compound  symmetry  system  experiment  theory  computed band gap [eV]
orthorhombic WMo2ReTe8  Pmm2  -  -  r2SCAN  0.0
monoclinic Ge2SiN4  P21/m  -  -  LDA  3.1
trigonal ordered Sn0.2Si0.8C  P3m1  -  -  HSE06@PBE  1.8
HfW2MoN4  P-3m1  +3% biaxial strain in the (10-10) plane  -  r2SCAN  0.0
xenotime YPO4  I41/amd  -  optical gap = 8.55 eV (powder, 7 K, exciton peak in VUV luminescence excitation spectrum)  HSE06  8.0
argutite (germanium oxide)  -  +2% [100] uniaxial strain, lateral dimensions fixed  unstrained GeO2 (rutile, P42/mnm): band gap = 4.68 eV  PBEsol+D3(BJ)  1.4
orthorhombic gallium antimonide  Immm  -  GaSb (zincblende, F-43m): band gap = 0.81 eV (4 K)  HSE06  0.0
CdZn3O4  R3m  +0.75% biaxial strain in the (0001) plane  CdZn3O4 (alloy, P63mc): band gap = 2.46 eV (film, near-band-edge luminescence)  optB88-vdW  0.3